Simulation summary

[PET-OMat (a learned potential that was trained on PBE), at its own relaxed structure and not DFT's] monoclinic CuF2 (P2_1/c, monoclinic): average volume per atom = 12.1 Å³ per atom; vs measured: volume 11.45 Å³/atom (diffraction)